Simulation summary

Crystal & Space group & Case & Method & Remark & Result & experiment \\
\hline
S$_4$SiSn$_3$Te$_4$ & P1 & - & r2SCAN+D3(BJ) & - & theoretical density 4.375 g/cc; nearest-neighbor distance averaged over all atoms 2.424 Å; lattice parameter along the a axis 7.085 Å; b-axis length 7.557 Å; c-axis lattice parameter 8.048 Å; average distance between Si and its 2 nearest neighbours 2.141 Å & - \\
La$_3$AuS$_6$ (lanthanum gold sulfide) & P$\bar{1}$ & under biaxial strain of -1.2% in the (001) plane & r²SCAN & - & atomic volume 26 Å³/atom & - \\
IrCuAl2 & Cmme & - & r²SCAN & doubtful & electron-phonon coupling constant λ 0.186; mean free path of electrons at 300 K 59.98 nm & - \\
2H-silicon carbide & - & uniaxial ε_[1$\bar{1}$00] = +2.4%, ε$_⊥$ = 0 & SevenNet-l3i5 (machine-learned potential) & - & strain energy 7.279 meV/atom; stress along the uniaxial loading direction (positive for tension) 9.181 GPa & - \\
intermetallic CuAg & I4$_1$/amd & - & r²SCAN & - & bulk resistivity × MFP, basal plane 7.673 10⁻¹⁶ Ω m²; ρλ product along [001] 7.596 10⁻¹⁶ Ω m² & - \\
phosphorus & Amm2 & under biaxial strain of -2% in the (001) plane & PBEsol on HSE06 bands + spin-orbit coupling & - & spherically averaged electron mobility μ$_n$ (300 K) 186.7 cm²/Vs; mean mobility of electrons parallel to the strained plane at T = 300 K 195.8 cm²/Vs; electron mobility perpendicular to the strained plane at 300 K 168.3 cm²/Vs; directionally averaged hole mobility at 300 K 135.2 cm²/Vs; mean in-plane hole mobility at 300 K (plane of strain) 110.6 cm²/Vs; μ$_p$ normal to the strained plane at 300 K 184.6 cm²/Vs & unstrained P (Cmce): electron mobility 220 cm²/(V s) (polycrystal, 295 K, Hall mobility, Hall effect), hole mobility 350 cm²/(V s) (polycrystal, 295 K, Hall mobility, Hall effect) \\
intermetallic MgHfAg$_4$ & Cmmm & - & PET-OMAD-S (machine-learned potential) & - & Γ-point frequency of the computational cell's topmost phonon branch 235.8 1/cm & - \\
Al4GaP4As & Imm2 & - & GGA-PBEsol & - & atomic volume 21 Å³/atom & - \\
YScIn$_2$N$_4$ (yttrium scandium indium nitride) & C2/m & under biaxial strain of -2.4% in the (001) plane & r²SCAN & - & static k value 48 & - \\
tricalcium aluminate & I4/mmm & - & rigid-ion Morse (force field) & - & Voigt–Reuss–Hill shear modulus 45.83 GPa; Hill-averaged Young's modulus 124.8 GPa; single-crystal elastic constant C11 197.1 GPa; single-crystal elastic constant C12 190.0 GPa; single-crystal elastic constant C13 80.42 GPa; single-crystal elastic constant C33 264.6 GPa & Ca3Al2O6 (Pa-3): Young's modulus 145 GPa \\
AgNiSb2 & P-3m1 & - & GGA-PBEsol & without LO-TO splitting & highest optical phonon frequency at Γ 197 1/cm & - \\
strontium aluminum tantalate & P4/mmm & - & GGA-PBEsol & - & theoretical density 6.650 g/cc; nearest-neighbor distance averaged over all atoms 2.077 Å; lattice parameter along the a axis 3.919 Å; c-axis lattice parameter 7.790 Å; mean Sr-site bond distance (CN = 12) 2.774 Å & - \\
PtIrGe2 & Pmc21 & - & GGA-PBEsol & without LO-TO splitting & highest optical phonon frequency at Γ 269 1/cm & - \\
Ge$_2$Sb$_2$SnTe$_6$ & R3m & - & MS-PBEl & doubtful: it includes the strain energy of another functional's geometry & E$_{form}$ -0.1 eV atom⁻¹ & - \\
TiO2(B) & C2/m & - & r²SCAN & - & v$_t$ (polycrystal) 4.287 km s⁻¹; elastic-constant Debye temperature T$_D$ 627.4 K & TiO2 (phase not stated): transverse speed of sound 5.13 km/s (298 K); TiO2 (rutile, P42/mnm): Debye temperature 760 K \\
CdHgSTe & Pmm2 & under biaxial strain of +0.8% in the (001) plane & Stillinger-Weber (force field) & - & lowest zone-center optical phonon frequency (negative if imaginary) 43.59 1/cm & - \\
InGaAl2N4 & #111 & - & r²SCAN & - & lattice parameter along the a axis 4.558 Å; c-axis lattice parameter 4.558 Å; theoretical density 5.165 g/cc; nearest-neighbor distance averaged over all atoms 1.944 Å; shortest In–neighbor distance in the first coordination shell 2.115 Å; distance from In to its farthest first-shell neighbor 2.115 Å & - \\
CdCsMg$_2$O$_4$Rb & Cm & - & GGA-PBEsol & - & static k value 14 & - \\
Li$_3$PSSe$_3$ & Cm & - & GGA-PBEsol & - & calculated VBM–CBM gap 2.0 eV & - \\
CN$_5$Y$_4$Zr$_2$ & C2/m & - & GGA-PBEsol & - & E$_{form}$ -1.6 eV atom⁻¹ & - \\
MgS$_5$SeZn$_5$ & Cm & - & LDA & - & electron effective mass 0.16 m0 & - \\
intermetallic La$_2$NiZn & Amm2 & (001) in-plane biaxial strain of +3%, no out-of-plane cell relaxation & PET-OMat-S (machine-learned potential) & - & strain energy 12.51 meV/atom; avg. in-plane stress (+ = tension) 2.521 GPa & - \\
intermetallic Ta$_2$VCo$_2$Cu & C2/m & - & r2SCAN+rVV10 & - & atomic volume 13 Å³/atom & - \\
AsCuGeTe & R3m & - & HSE & - & lowest zone-center optical phonon frequency (negative if imaginary) 48.07 1/cm & - \\
intermetallic ZnInAl & P4/nmm & - & GGA-PBEsol & - & incompressibility 62 GPa & - \\
Hf$_4$N$_4$OS & Cmmm & - & HSE & doubtful: it includes the strain energy of another functional's geometry & ΔH$_{mix}$ relative to Hf$_2$N$_2$O (I4/mmm) and Hf$_2$N$_2$S (I4/mmm) 71.41 meV/atom & - \\
intermetallic Co$_4$Ni$_2$Pt$_3$ & C2/m & - & r²SCAN & - & atomic volume 13 Å³/atom & - \\
CdHg3Te4 & I-42m & at 2 GPa & Stillinger-Weber (force field) & - & atomic volume 32 Å³/atom & - \\
Ge$_6$S$_2$SeTe$_3$ & Cm & - & PET-MAD-S 1.6 (machine-learned potential) & - & atomic volume 25 Å³/atom & - \\
AgCuF6 & R-3 & -1.2% biaxial strain in the (11-20) plane & HSE & - & atomic volume 13 Å³/atom & - \\
211 MAX phase AlCTa$_2$ & - & - & HSE & without LO-TO splitting & highest optical phonon frequency at Γ 693 1/cm & - \\
FrRhF$_6$ (francium rhodium fluoride) & R$\bar{3}$ & - & r²SCAN & doubtful: two programs disagree under PBEsol & lattice parameter along the a axis 7.923 Å; c-axis lattice parameter 8.094 Å & - \\